Computed values

* orthorhombic yttrium nickel silicide YNiSi3 [Cmmm, No. 65]: DFT-LDA longitudinal sound speed c_l 7.35 km s⁻¹, v_T 4.42 km s⁻¹, Debye temp. 582 K [experiment: Debye temperature = 466 K (orthorhombic Cmmm, single crystal, calorimetric, thermal relaxation calorimetry)]
* hexagonal ReB2 [P63/mmc]: revPBE longitudinal sound speed c_l 7.45 km s⁻¹, v_T 4.65 km s⁻¹, Debye temp. 721 K [experiment: Debye temperature = 731 K (hexagonal ReB2 type, 295 K, from elastic constants, resonant ultrasound spectroscopy)]